Simulation summary

| crystal | space group | system | theory | remark | result | expt. |
|---|---|---|---|---|---|---|
| LiMn3S4F2 | P-3m1 | uniaxial strain ε = -2% along [11-20] | r2SCAN+rVV10 | - | min. optical phonon freq. at Γ (imag. as negative) 29.70 1/cm | - |
| Bi2Ti4O11 | C2/m | +1% uniaxial strain along [010] | GGA-PBEsol | - | min. optical phonon freq. at Γ (imag. as negative) -39.03 1/cm | - |
| MgY2F8 | C2/m | - | r2SCAN+D3(BJ)-ATM | - | min. optical phonon freq. at Γ (imag. as negative) 114.1 1/cm; ⟨ε_∞⟩ 2.260; orientationally averaged refractive index in the long-wavelength limit 1.503 | - |
| Ga3NPSb | P3m1 | at 6 GPa | r²SCAN | - | min. optical phonon freq. at Γ (imag. as negative) 43.32 1/cm | - |
| BaSrO4 | Cmmm | +1% biaxial strain parallel to (100), zero out-of-plane strain | r2SCAN+D4 | - | min. optical phonon freq. at Γ (imag. as negative) -87.38 1/cm; ⟨ε_∞⟩ 3.219; orientationally averaged refractive index in the long-wavelength limit 1.794 | - |
| CaIrSn | P4/nmm | P = 1.5 GPa | GGA-PBEsol | - | min. optical phonon freq. at Γ (imag. as negative) 86.84 1/cm | - |
| D022 TaPt3 | I4/mmm | - | HSE | - | min. optical phonon freq. at Γ (imag. as negative) 111.2 1/cm | - |
| NaLiZrF6 | P312 | - | r²SCAN | - | min. optical phonon freq. at Γ (imag. as negative) 97.80 1/cm; ⟨ε_∞⟩ 2.048; orientationally averaged refractive index in the long-wavelength limit 1.431; birefringence n_∥ − n_⊥ relative to the optic axis -0.041 | - |
| Cu2HgGeTe2SSe | Cm | uniaxial strain ε = +2.4% along [001] | r²SCAN | - | min. optical phonon freq. at Γ (imag. as negative) 26.13 1/cm | - |
| Ga3Al2N3P2 | R3m | keeping the Ga3Al2N3As2 lattice | PET-OMAD-S (machine-learned potential) | - | min. optical phonon freq. at Γ (imag. as negative) 67.73 1/cm | - |
| V3B4 | Immm | on the lattice of Mo3B4 | r²SCAN | - | min. optical phonon freq. at Γ (imag. as negative) 206.2 1/cm | - |
| KAgO2 | C2/c | +1.5% biaxial strain parallel to (001), zero out-of-plane strain | GGA-PBEsol | - | min. optical phonon freq. at Γ (imag. as negative) 90.67 1/cm; ⟨ε_∞⟩ 3.772; orientationally averaged refractive index in the long-wavelength limit 1.942 | - |
| kesterite-type CZTSe | - | - | GGA-PBEsol | - | min. optical phonon freq. at Γ (imag. as negative) 58.89 1/cm; mean phonon thermal conductivity κ_ph at a temperature of 300 K 7.554 W/(m K); κ_ph(300 K) perpendicular to the c axis 7.543 W/(m K); phonon thermal conductivity along the c-axis at 300 K 7.577 W/(m K); isotropic average of the lattice thermal conductivity tensor at 300 K in the absence of isotopic disorder 7.659 W/(m K) | thermal conductivity 3.75 W/(m K) (at slightly above 300 K, on a pressed powder), thermal conductivity 3.2 W/(m K) |
| MgLa2O4 | Imma | - | HSE | - | min. optical phonon freq. at Γ (imag. as negative) -153.8 1/cm | - |
| Co2HfSi2 | I4/mmm | +3.6% shear strain between [100] and [001] | MACE-MPA-0 (machine-learned potential) | - | min. optical phonon freq. at Γ (imag. as negative) 95.13 1/cm | - |
| ScZn2SbO6 | R3 | uniaxial strain ε = +1.2% along [0001] | GGA-PBEsol | - | min. optical phonon freq. at Γ (imag. as negative) 96.65 1/cm; ⟨ε_∞⟩ 4.710; orientationally averaged refractive index in the long-wavelength limit 2.170; birefringence n_∥ − n_⊥ relative to the optic axis -0.022 | - |
| LuZrTi2P2 | I4mm | - | GGA-PBEsol | - | min. optical phonon freq. at Γ (imag. as negative) 128.0 1/cm | - |
| KAuS2 | P4/mbm | - | GGA-PBEsol | - | min. optical phonon freq. at Γ (imag. as negative) 23.46 1/cm; ⟨ε_∞⟩ 6.632; mean phonon thermal conductivity κ_ph at a temperature of 300 K 3.593 W/(m K); κ_ph(300 K) perpendicular to the c axis 0.834 W/(m K); phonon thermal conductivity along the c-axis at 300 K 9.112 W/(m K); isotropic average of the lattice thermal conductivity tensor at 300 K in the absence of isotopic disorder 3.640 W/(m K) | - |
| Pt2Pd3 | I4/mmm | +1% biaxial strain in the (110) plane | SevenNet-l3i5 (machine-learned potential) | - | min. optical phonon freq. at Γ (imag. as negative) 57.46 1/cm | - |
| Cs2PdSe2 | Immm | keeping the Cs2PdS2 lattice | GGA-PBEsol | - | min. optical phonon freq. at Γ (imag. as negative) 38.02 1/cm; ⟨ε_∞⟩ 7.050; orientationally averaged refractive index in the long-wavelength limit 2.655 | - |
| Al4N3P | Pmm2 | - | HSE | - | min. optical phonon freq. at Γ (imag. as negative) 174.2 1/cm | - |
| ZrAg5O3 | P31m | - | HSE | - | min. optical phonon freq. at Γ (imag. as negative) 46.08 1/cm | - |
| WMo4 | C2/m | - | r²SCAN | - | min. optical phonon freq. at Γ (imag. as negative) 144.7 1/cm | - |
| Ni5Al | Cmmm | - | HSE | doubtful | min. optical phonon freq. at Γ (imag. as negative) -308.2 1/cm | - |